Simulation summary

When zincblende CdS (F-43m, #216) (-1.5% (001) biaxial strain, out-of-plane dimension fixed) is calculated with GGA-PBE, the mean distance to the nearest neighbour is 2.543 Å, the shortest distance from Cd to its first shell of neighbours is 2.543 Å and the longest distance from Cd to its first shell of neighbours is 2.543 Å.
We ran MACE-MPA-0 (machine-learned potential) on ScGaO3 (Pnma) and found that its volume is 10.4 Å³/atom.
We ran MACE-MPA-0 (machine-learned potential) on TaNb3P4 (R-3m) and found that its volume is 15.1 Å³/atom.
When In₆Se₇ (P2₁/m, #11) ([100] axis strained uniaxially by -2%) is calculated with GGA-PBE, the energy relative to the unstrained cell is 1.659 meV/atom and the uniaxial stress, positive in tension is -0.980 GPa.
When Sr2HfZrO6 (Fm-3m) is calculated with r²SCAN, the electron effective mass is 0.51 m_e.
We ran HSE06@PBE on Pb₂SiGeN₄ (P3m1, #156) (+1% (0001) biaxial strain) and found that its calculated smallest direct gap is 2.289 eV.
We ran GFN1-xTB (tight binding) on Ge₂Si (P3m1, #156) and found that its volume is 23.5 Å³/atom.
When Ag₂GaAlO₄ (C2/m, #12) (external pressure of 5 GPa) is calculated with GGA-PBEsol, the hole mass (harmonic mean over directions) is 1.134 m_e.
We ran GGA-PBE on RbO₃Cl (R3m, #160) ([1-100] axis strained uniaxially by +0.8%) and found that its volume is 19.6 Å³/atom. In experiments on unstrained RbO3Cl (R3m), the volume is 17.51 Å³/atom (diffraction).
When WMo₂SnSe₈ (P-6m2, #187) is calculated with PBE+D3(BJ), the formation energy is -0.44 eV/atom.
We ran GGA-PBE on Ba₂RuTaO₆ (P4/mmm, #123) (+1% (001) biaxial strain) and found that its density of states within about 0.2 eV of the Fermi level is 0.285 states/eV per atom, its spin polarisation near the Fermi level is -43.05 %, its largest spin moment on one atom is 0.853 μB, its energy relative to the unstrained cell is 2.761 meV/atom and its mean in-plane stress, positive in tension is 3.453 GPa.
We ran PET-OMat-S+D3(BJ) (machine-learned potential) on BaTiO₃ (Amm2, #38) ([001] axis strained uniaxially by -0.75%) and found that its energy relative to the unstrained cell is 0.370 meV/atom and its uniaxial stress, positive in tension is -1.250 GPa.
When LiRhZn₂ (Fm-3m, #225) is calculated with WC, the volume is 13.2 Å³/atom.
We ran GGA-PBEsol on Al₃SbAs₂ (I-4m2, #119) and found that its bulk modulus is 65 GPa.
When BaVO₂S (Pmm2, #25) ([010] axis strained uniaxially by +1.5%) is calculated with r²SCAN, the magnetic moment is 0.20 μB/atom.
We ran GGA-PBEsol on La2AlGaO6 (R-3) (at 10 GPa) (remark: doubtful) and found that its hole mass (harmonic mean over directions) is 1.230 m_e.
When Y₂InN₃ (P-3m1, #164) ([0001] axis strained uniaxially by -1%) is calculated with LDA, the energy relative to the unstrained cell is 1.284 meV/atom and the uniaxial stress, positive in tension is -2.915 GPa.
When Al (Fm-3m, #225) is calculated with AM05, the density of states within about 0.2 eV of the Fermi level is 0.413 states/eV per atom and the mean Fermi velocity is 14.26 10⁵ m/s.
When Ge₅Si₉ (C2, #5) (+0.8% (001) biaxial strain) is calculated with Tersoff (force field), the energy relative to the unstrained cell is 1.411 meV/atom and the mean in-plane stress, positive in tension is 1.349 GPa.
We ran PBE+D3(BJ) on AlB₃N₃P (Pmm2, #25) and found that its volume is 11.1 Å³/atom.
We ran GGA-PBEsol on RuAsP (Pmn2₁, #31) and found that its elastic Debye temperature is 551.1 K.
We ran GGA-PBE on rutile WO₂ and found that its density is 10.63 g/cm³, its mean distance to the nearest neighbour is 1.980 Å, its lattice constant a is 4.997 Å, its lattice constant c is 2.701 Å and its mean distance from the W site to its 6 nearest neighbours is 2.032 Å. As measured, WO2 (monoclinic, P21/c) has a density of 10.8 g/cm³ (298 K).
When BaBeTe2 (R-3m) is calculated with MACE-MPA-0 (machine-learned potential) (remark: doubtful: the cell is unstable against strain in DFT), the elastic constant C11 is 33.65 GPa, the elastic constant C12 is 49.41 GPa, the elastic constant C13 is 30.07 GPa, the elastic constant C33 is 96.55 GPa and the elastic constant C44 is 11.16 GPa.
When CoPt₂Al (R3m, #160) (using the CoPt₂Ni cell parameters) is calculated with GGA-PBEsol, the mean distance to the nearest neighbour is 2.505 Å and the mean distance from the Al site to its 12 nearest neighbours is 2.581 Å.
When 15R-ZnS (under +4.5% shear between [11-20] and [1-100]) is calculated with GGA-PBE, the calculated band gap is 2.11 eV. As measured, unstrained ZnS (phase not stated) has a band gap of 3.6 eV (bulk).
We ran PBE+D3(BJ) on SbScSe₂Te (R3m, #160) and found that its volume is 26.2 Å³/atom.
We ran GLLB-SC on an atomically thin sheet of InTe (using the InSe cell parameters) and found that its calculated smallest direct gap is 2.561 eV.
We ran LDA on tetragonal SnO and found that its volume is 16.9 Å³/atom. In the lab, it shows a volume of 17.48 Å³/atom (diffraction).
When ordered Hf₀.₅Zr₀.₅O₂ (P-4m2, #115) is calculated with GGA-PBE, the volume is 11.4 Å³/atom.
When ZnHfO₃ (R3c, #161) (under +1.5% shear between [11-20] and [0001]) is calculated with GGA-PBEsol, the mean distance to the nearest neighbour is 2.001 Å, the shortest distance from Zn to its first shell of neighbours is 1.988 Å and the longest distance from Zn to its first shell of neighbours is 1.999 Å.
We ran GGA-PBE on MnFe₂Co₂ (Fmmm, #69) (+1.5% (001) biaxial strain) and found that its magnetic moment is 2.11 μB/atom.
We ran PBE+D3(BJ) on Mo₃ReS₈ (P-6m2, #187) and found that its formation energy is -0.85 eV/atom.